SOGGA11 gives PbSn₃Se₂S₂ (Cmmm, No. 65) a volume of 25.1 Å³/atom.

GGA-PBEsol gives Pd₅Zn (Cmmm, No. 65) a bulk modulus of 192 GPa.

MACE-MPA-0 (machine-learned potential) gives TaW6 (R-3m) a formation energy of -0.06 eV/atom.

PBEsol+SOC gives ScAu₄ (C2/m, No. 12) a density of states within about 0.4 eV of the Fermi level of 0.263 states/eV per atom.

BEEF-vdW gives Cs₂Rb₂Br₃I (Cmmm, No. 65) a highest zone-centre vibration of the computed cell of 86.46 cm⁻¹ and an energy of mixing from Rb4Br3I and Cs4Br3I in the Cmmm structure of 6.413 meV/atom.

mBEEF predicts that WPt₂Ni₂ (C2/m, No. 12) has a formation energy of -0.26 eV/atom.

SCAN predicts that Sc2Hf2O7 (C2/m) (remark: doubtful: it includes the strain energy of another functional's geometry) has a formation energy of -3.77 eV/atom.

HSE06+D3(BJ) gives AlClI₂ (P1, No. 1) a calculated band gap of 3.24 eV.

r2SCAN+D3(BJ) predicts that dehydroxylated pyrophyllite (Al2Si4O11) (P-1) (-0.75% uniaxial strain along [010]) has a volume of 12.7 Å³/atom. Experimentally, unstrained Al2Si4O11 (P-1) has a volume of 13.06 Å³/atom (diffraction).

HSE06+D3 predicts that 1T-PtS2 (P-3m1) (-3% biaxial strain in the (10-10) plane) has a calculated smallest direct gap of 1.618 eV.

HISS+SOC gives dhcp Au (P63/mmc starting geometry) (remark: doubtful) a mean Fermi velocity of 14.82 10⁵ m/s.

mBEEF gives GaAl₄As₄Sb (I4̄m2, No. 119) a calculated band gap of 1.42 eV.